{"formula": "diamond-cubic Ge", "sg": "Fd-3m", "expt.": "volume 22.63 Å³/atom (diffraction)", "xc": "AM05", "average volume per atom [Å³ per atom]": 23.6}